Computed values

With PET-OMat-S (machine-learned potential), we obtain for CaFeN3 (space group Cmcm) a heat of formation of -0.45 eV atom⁻¹. Calculations on Ru3CoNiGa5 (space group P4mm) (pressure: 8 GPa) with r2SCAN meta-GGA yield a density of electronic states g(E) within roughly 0.2 eV on either side of the Fermi level of 0.506 states/eV per atom. With r2SCAN meta-GGA, we obtain for ScAl6GaN8 (space group P3m1) a volume of 11.0 Å³/atom. With HSE06+D3(BJ), we obtain for C4H10S (space group P1) a calculated minimum direct energy gap of 5.331 eV. Calculations on TiFeNi2 (space group I4/mmm) with optB86b-vdW yield a total magnetic moment per atom of 0.55 μB per atom. With r2SCAN meta-GGA, we obtain for Ba2Mg2Sb3 (space group C2/m) (uniaxially strained by +1% along [001], zero transverse strain) (remark: doubtful) an electron effective mass m* of 0.48 m_e. Calculations on HfCuPb (space group Pnma) with MACE-MPA-0 (machine-learned potential) (remark: doubtful: it relaxed to a cell whose proportions differ from the given one's by over 8%) yield a volume of 19.8 Å³/atom. Calculations on ScU3Cu8Si8 (space group I4mm) with DFT-LDA yield a density of electronic states g(E) within roughly 0.4 eV on either side of the Fermi level of 1.172 states/eV per atom, a spin polarisation of the electronic states near the Fermi level of 64.12 % and a max. atomic spin moment ms of 1.762 μ_B. With HSE06 hybrid DFT, we obtain for cadmium oxide (CdO) (space group Fm-3m) (ε_biax = +1% in the (110) plane) a volume of 13.2 Å³/atom. Measurements on unstrained CdO (Fm-3m) find a volume of 12.94 Å³/atom (diffraction). With r2SCAN meta-GGA, we obtain for Ru4CoPt3Al8 (space group I4/mmm) a mass density of 9.886 g/cm3, a mean nearest-neighbor separation of 2.541 angstrom, a lattice constant a of 8.335 angstrom, a lattice constant c of 6.114 angstrom and an average distance from the Co site to its 8 nearest neighbors of 2.517 angstrom. Calculations on BeHgZnCdS4 (space group Cm) with BEEF-vdW yield a calculated minimum direct energy gap of 1.173 eV. With DFT-LDA, we obtain for PbSi8C (space group R3m) a calculated electronic band gap of 0.00 eV. With HSE06 hybrid DFT, we obtain for Pt5PbGe (space group P4/mmm) (remark: without LO-TO splitting) an ω_max(Γ) of 249 cm⁻¹. Calculations on Hg2Cd4S3Se3 (space group P3m1) (ε_biax = +0.8% in the (0001) plane) with HSE06 hybrid DFT yield a calculated electronic band gap of 0.97 eV. With PBEsol+D3, we obtain for an ultrathin sheet of ordered Sn0.5Ge0.5S2 an electron affinity of 5.44 eV. With HSE06 hybrid DFT, we obtain for YZnSn (space group P6_3/mmc) (ε_biax = +1% in the (0001) plane) a calculated electronic band gap of 0.00 eV. Calculations on MgZn2O3 (space group I-4m2) (ε_biax = +2% in the (110) plane) with DFT (PBEsol) (remark: doubtful) yield an ε∞ (isotropic average) of 4.253 and a direction-averaged n(0) of 2.062. With r2SCAN meta-GGA, we obtain for HfV2SiC4 (space group P3m1) a density of electronic states g(E) within roughly 0.2 eV on either side of the Fermi level of 0.541 states/eV per atom. With r2SCAN+rVV10, we obtain for ordered Si0.75Ge0.25S2 (space group I-42m) a directionally averaged hole effective mass (harmonic mean) of 0.909 m_e. Calculations on NiFe (space group P4_2/mmc) (P42/mmc before relaxation) with r2SCAN+rVV10 (remark: doubtful: it includes the strain energy of another functional's geometry) yield a heat of formation of -0.08 eV atom⁻¹. With r2SCAN meta-GGA, we obtain for TaV2 (space group Cmmm) (+1.6% axial strain in the [100] direction) a density of electronic states g(E) within roughly 0.2 eV on either side of the Fermi level of 1.542 states/eV per atom, a strain energy of 1.553 meV/atom and a uniaxial stress (tension positive) of 1.863 GPa. With BEEF-vdW, we obtain for Sr2Mn4SnSi3 (space group Amm2) a density of electronic states g(E) within roughly 0.2 eV on either side of the Fermi level of 0.495 states/eV per atom, a spin polarisation of the electronic states near the Fermi level of 0.36 % and a max. atomic spin moment ms of 2.109 μ_B. With MACE-MPA-0 (machine-learned potential), we obtain for YHfGe (space group P4/nmm) (remark: without LO-TO splitting) an ω_max(Γ) of 160 cm⁻¹. With HISS, we obtain for CaFe2B2 (space group I4/mmm) a density of electronic states g(E) within roughly 0.4 eV on either side of the Fermi level of 0.224 states/eV per atom and a max. atomic spin moment ms of 1.543 μ_B. Calculations on Ta4MoSe10 (space group Cm) with BEEF-vdW yield a heat of formation of -0.74 eV atom⁻¹. With SevenNet-l3i5 (machine-learned potential), we obtain for Co7PdNi2 (space group P3m1) (remark: without LO-TO splitting) an ω_max(Γ) of 320 cm⁻¹. Calculations on Fe5Al3 (space group Cmmm) (+1.5% axial strain in the [001] direction) with HISS yield a calculated electronic band gap of 0.00 eV. Calculations on Nb4ZrC3 (space group P63/mmc) with rev-vdW-DF2 yield a density of electronic states g(E) within roughly 0.4 eV on either side of the Fermi level of 0.566 states/eV per atom. Calculations on Sr2Pd3CuBi4 (space group P-4m2) (-0.8% axial strain in the [100] direction) with HISS yield a volume of 25.2 Å³/atom. Calculations on Mg4ZnSSe4 (space group P1) with HSE06 hybrid DFT yield a volume of 24.9 Å³/atom. Calculations on Fe5GaGe2 (space group I4/mmm) with DFT-LDA yield a heat of formation of -0.19 eV atom⁻¹. Calculations on Cs2RbVOF5 (space group I4mm) with r2SCAN meta-GGA yield a heat of formation of -3.10 eV atom⁻¹.